DFT results

In experiments on BrISr (Pnma) at ambient pressure, the optical gap is 5.7 eV (78 K). HSE06+D3(BJ) predicts that BrISr (space group P4/nmm) (1 GPa) has a theoretical smallest direct gap of 4.170 eV.
PBE+D2 predicts that wurtzite BeTe (space group P6_3mc) has an elastic constant C33 of 156.0 GPa and an elastic constant C44 of 38.55 GPa.
TPSS predicts that AlAsGaN (space group Pm) has a density of states within about 0.4 eV of the Fermi level of 0.050 states/eV per atom.
r2SCAN predicts that GeSb2Se2Te2 (space group I-4m2) has a volume of 28 Å³ per atom.
PBE gives Sr2TiNbO6 (space group P4/mmm) (+0.75% biaxial strain in the (001) plane) a volume of 13 Å³ per atom.
PBEsol predicts that MoO8TaV (space group Cm) has a shortest distance from Ta to its first shell of neighbours of 1.862 Å and a longest distance from Ta to its first shell of neighbours of 2.088 Å.
r2SCAN gives AlN2Y (space group P-6m2) a volume of 14 Å³ per atom.
PBEsol predicts that Fe3La2Ru3Si4 (space group P2/m) (ε_[010] = -1%, uniaxial) has a net magnetic moment of 0.3 μB per atom.
PBEsol gives CrFe3Si4 (space group R3) a density of 6.280 g/cm³, a mean distance to the nearest neighbour of 2.262 Å, a lattice constant a of 6.272 Å, a lattice constant c of 7.728 Å and a mean distance from the Fe site to its 13 nearest neighbours of 2.542 Å.
PBEsol predicts that a two-dimensional (2D) nanosheet of ClOTi has a work function of 5.2 eV.
PBE gives a sheet of W2MoTe2SSe3 (+0.75% biaxial strain in its plane) (remark: doubtful) an ionization potential of 5.0 eV.
vdW-DF2 predicts that CdI2-type HfS2 has a volume of 24 Å³ per atom.
PET-MAD-S 1.6 (machine-learned potential) predicts that PRuTi (space group P-62m) (2 GPa) has a volume of 14 Å³ per atom.
Experimentally, HfMn2 (P63/mmc) has a formation enthalpy of -61 kJ/mol (give or take 0.021, by direct synthesis calorimetry). LAK gives HfMn2 (space group P6_3/mmc) (remark: doubtful: it includes the strain energy of another functional's geometry) a formation energy of 0.4 eV per atom.
PBE predicts that InKS2 (space group R-3m) ((0001)-plane biaxial strain: +1.5%) has a theoretical smallest direct gap of 2.164 eV.
MACE-MPA-0 (machine-learned potential) gives Heusler Co2GaMn a volume of 12 Å³ per atom.